Calculated properties

Within r2SCAN+rVV10, Pb2BiKO6 [I-42m] (remark: doubtful) is found to have an orientationally averaged effective hole mass (harmonic average) of 2.514 m_e.
Ga2InNAs2 [P3m1] was studied in PBE+D3(BJ), where its volume per atom equals 20.6 Å^3/atom.
D022 TaAl3 [I4/mmm] (+2% uniaxial strain along [110]) was studied in DFT-PBEsol, where its mean lateral strain ε_lat equals -0.273 %.
GaTlPAs [Pmm2] was studied in r2SCAN+D3(BJ), where its volume per atom equals 24.7 Å^3/atom.
SnMn2FeO6 [R3] was studied in r2SCAN+rVV10 (remark: not the ground state; doubtful: it includes the strain energy of another functional's geometry), where its heat of formation equals -1.86 eV per atom.
Within PET-OMat-S+D3(BJ) (machine-learned potential), Pb2CaI6 [P3m1] is found to have a volume per atom of 41.0 Å^3/atom.
Ni5Y [P6/mmm] was studied in LDA (VWN) (remark: doubtful: the smearing may have much effect on the result), where its magnetic moment per atom equals 0.00 μB per atom.
Within LAK, MoIrO5 [Amm2] (-0.8% equibiaxial strain in (001)) is found to have a computed energy band gap of 0.00 eV.
Within DFT-HSE06, ZrZn3Cs2F12 [R-3m] (+1.2% equibiaxial strain in (0001)) is found to have a computed energy band gap of 6.02 eV.
Within DFT-r2SCAN, K2SbNbO6 [Pmm2] (-2% equibiaxial strain in (100)) is found to have a computed energy band gap of 1.68 eV.
Within EAM (force field), Al4Cu2W3 [C222] (remark: without LO-TO splitting) is found to have a highest Γ-point phonon frequency of 316 cm^-1.
alabandite (manganese sulfide) was studied in DFT-r2SCAN (remark: not the ground state), where its volume per atom equals 17.8 Å^3/atom. In experiments on it, the volume is 17.82 Å³/atom (diffraction).
rock salt lead selenide (4 GPa) was studied in DFT-PBE, where its volume per atom equals 27.9 Å^3/atom. In the lab, PbSe (Fm-3m) at ambient pressure shows a volume of 28.45 Å³/atom (120 K, diffraction).
SnSi2Ge3 [P3m1] (-0.5% equibiaxial strain in (0001)) was studied in PET-OMAD-S (machine-learned potential), where its volume per atom equals 23.3 Å^3/atom.
Ga3InO6 [Cm] was studied in DFT (LDA), where its computed energy band gap equals 1.25 eV. In experiments on (In0.25Ga0.75)2O3 (alloy), the band gap is 4.55 eV (PLD film).
Within DFT-PBE, cubic Laves phase Ir2Sc (+0.8% equibiaxial strain in (110)) is found to have a volume per atom of 17.1 Å^3/atom. Experimentally, unstrained Ir2Sc (Fd-3m) has a volume of 16.53 Å³/atom (diffraction).